Calculated properties

SiSn (space group P3m1) by r²SCAN (remark: doubtful: it includes the strain energy of another functional's geometry) → formation energy per atom 0.22 eV/atom
B1 PbSe by PBE → formation energy per atom -0.57 eV/atom [observed: formation enthalpy -24.6 kcal/mol (298 K)]
LaNbO4 (space group P21) by PBEsol → formation energy per atom -3.13 eV/atom
S₂Se₂VW (space group P3m1) by PBE (remark: doubtful: it includes the strain energy of another functional's geometry) → formation energy per atom -0.75 eV/atom
LaYSc2O6 (space group P-3m1) by SevenNet-0 (machine-learned potential) → formation energy per atom -3.54 eV/atom
Nb₂Si₄TiZr (space group Pmm2) by r²SCAN (remark: doubtful: it includes the strain energy of another functional's geometry) → formation energy per atom -0.43 eV/atom
C₂Ge₂PbSi₃ (space group Cmm2) by PET-OMAD-S (machine-learned potential) → formation energy per atom 0.42 eV/atom
Mo3ReS8 (space group Pmm2) by LDA (remark: doubtful: it includes the strain energy of another functional's geometry) → formation energy per atom -0.94 eV/atom
zinc-blende GaSb (space group F-43m) by LDA → formation energy per atom -0.14 eV/atom [observed: formation enthalpy -41.9 kJ/mol]
Fe₄Pt (space group I4/mmm) by PBE → formation energy per atom -0.06 eV/atom
AgBiClP (space group Pmn2₁) by r²SCAN (remark: doubtful: it includes the strain energy of another functional's geometry) → formation energy per atom -0.29 eV/atom
AlGaInN₃ (space group P3m1) by PBE (remark: doubtful: it includes the strain energy of another functional's geometry) → formation energy per atom -0.44 eV/atom